Ba3OS2 (space group #164) by evGW0@r2SCAN => calculated width of the largest electronic gap close to E_F 3.408 eV, calculated energy gap between occupied and unoccupied states 3.408 eV
MgScPd6 (space group P4/mmm), neutral Pd-on-Mg antisite, 32-atom cell by HSE12s => N(E) within ~0.4 eV of E_F 0.532 states/eV per atom
monteponite (cadmium monoxide), Te replacing Cd, 6.25% Te by GGA-PBEsol => N(E) within ~0.4 eV of E_F 0.071 states/eV per atom
Zn2Pt9Hf (space group #123), neutral Pt vacancy (site 4 of 4), 24-atom cell by r2SCAN meta-GGA => average outward displacement of the defect's nearest neighbors -0.034 Å, maximum atomic displacement in the host lattice 0.083 Å
A15 PtNb3 by GGA-PBEsol => atomic volume 16.8 Å³ per atom [expt.: volume 17.13 Å³/atom (diffraction)]
Sc2SiS (space group #166) by GGA-PBEsol => calculated bandgap 0.00 eV
W5Ti3 (space group #12) by SOGGA => N(E) within ~0.4 eV of E_F 0.979 states/eV per atom
Al3Co2Mn(1 1 0) (space group #123), 4.0 Å film by r2SCAN meta-GGA => magnetization M 1.09 μB/atom